[BEEF-vdW] MgCu5(10-10) surface (R32), 6.5 Å thick film: WF = 4.10 eV
[DFT (r2SCAN)] V2PtNi8 (C2/m), (100) surface, 12.4 Å film: WF = 4.73 eV
[r2SCAN+SOC] Ti5PdSb2(101) surface (I4/mcm), 11.5 Å thick film: WF = 3.89 eV
[DFT-PBEsol] TiPdP, (001) film, about 11 Å thick (on the ordered crystal's own axes), with Hf for the outermost Ti: WF = 3.81 eV
[r2SCAN-L] body-centered cubic V(111) surface, 3.4 Å thick film: WF = 4.19 eV; vs experiment: V (Im-3m): work function = 4.3 eV
[mTASK] SrMg2Ag(001) surface (Cmcm), 12.6 Å thick film: WF = 2.94 eV
[HSE12] MgGa(11-20) surface (P-6m2), 6.3 Å thick film: WF = 3.46 eV
[DFT (LDA)] HfSnSe2Te2(100) surface (C2/m), 12.5 Å thick film: WF = 5.62 eV
[GAM] CaPd4In2(101) surface (I4/mcm), 11.6 Å thick film: WF = 3.85 eV
[DFT-PBEsol] alpha″-Fe8N(101) surface, 16.5 Å thick film: WF = 4.96 eV
[r2SCAN+SOC] Y2Pd2In(100) surface (P4/mbm), 3.8 Å thick film: WF = 3.21 eV
[optB88-vdW] Sr2Au2PAs (P-6m2), (11-20) surface, 6.6 Å film (remark: doubtful): WF = 4.14 eV
[DFT (r2SCAN)] Mn2CoSn(110) surface (F-43m), 6.3 Å thick film: WF = 4.37 eV
[DFT (r2SCAN)] VCr5 (Cmmm), (010) surface, 18.0 Å film: WF = 4.86 eV
[r2SCAN+SOC] AuAgSb (F-43m), (110) surface, 13.6 Å film: WF = 4.81 eV
[DFT (r2SCAN)] NbRuP (Pnma), (001) surface, 10.7 Å film: WF = 3.95 eV